{"formula": "In₂NP", "sg": "P3m1, #156", "case": "C_N center (site 2 of 4), 1 in every 12 substituted", "xc": "r2SCAN meta-GGA", "lattice constant a [Å]": 3.832, "lattice constant c [Å]": 25.65, "mean distance from the doped site to its 4 nearest neighbours [Å]": 2.238, "change in volume per atom [%]": 0.178}
{"formula": "Pb₂SnSe₃", "sg": "P2/m, #10", "case": "I_Se center (site 3 of 4), 1 in every 12 substituted", "xc": "DFT-LDA", "remark": "doubtful: it includes the strain energy of another functional's geometry", "substitution energy [eV]": 0.21}
{"formula": "Lu2SiO5", "sg": "P21/c", "case": "Se substituting for O (site 2 of 5), 1 in 20", "xc": "DD-r2SCANH", "calculated widest gap near the Fermi level [eV]": 6.540, "calculated gap between filled and empty levels [eV]": 6.540, "observed": "undoped Lu2SiO5 (C2/c): optical gap = 6.6 eV (8 K)"}
{"formula": "Cs₂AuMnBr₆", "sg": "I4/mmm, #139", "case": "(100) slab, d_slab = 7.7 Å", "xc": "r2SCAN+rVV10", "remark": "doubtful: it includes the strain energy of another functional's geometry", "surface energy [J/m2]": 0.20}
{"formula": "Nb₂V₃Fe", "sg": "R3̄m, #166", "xc": "r2SCAN meta-GGA", "density of states within about 0.4 eV of the Fermi level [states/eV per atom]": 0.951}
{"formula": "La₂Pd₃Zn₆", "sg": "P6̄2m, #189", "xc": "r2SCAN meta-GGA", "volume [Å³/atom]": 19.1}
{"formula": "SrMn2F6", "sg": "C2/m", "case": "(010) surface, 4.1 Å film", "xc": "HSE06 hybrid DFT", "remark": "not the ground state", "largest spin moment on one atom [μB]": 4.293}
{"formula": "Hf6VAs2", "sg": "P31m", "case": "Nb substituting for Hf (12-fold site), 1 in 18", "xc": "DFT-LDA", "density of states within about 0.4 eV of the Fermi level [states/eV per atom]": 0.764}
{"formula": "BaLa₂ZnS₅", "sg": "I4/mcm, #140", "case": "Cd_Zn center, 1 in every 4 substituted", "xc": "r2SCAN meta-GGA", "lattice constant a [Å]": 8.017, "lattice constant c [Å]": 13.84, "mean distance from the doped site to its 4 nearest neighbours [Å]": 2.435, "change in volume per atom [%]": 1.432}
{"formula": "Ti2In5", "sg": "P4/mbm", "case": "(100) surface, 14.9 Å film", "xc": "r2SCAN meta-GGA", "mean distance to the nearest neighbour [Å]": 2.922, "distance between the film's outermost nuclei [Å]": 14.19, "shortest distance between two atoms [Å]": 2.858}
{"formula": "Be₂Zn₃S₃Se₂", "sg": "R3m, #160", "case": "neutral Vac_Zn center (next to 3 S and 1 Se), 70-atom host supercell", "xc": "HSE06 hybrid DFT", "calculated widest gap near the Fermi level [eV]": 3.018, "largest spin moment on one atom [μB]": 0.204}
{"formula": "HfTi₃Ni₄Ga₂Bi₂", "sg": "C2, #5", "xc": "SevenNet-l3i5 (machine-learned potential)", "formation energy [eV/atom]": -0.41}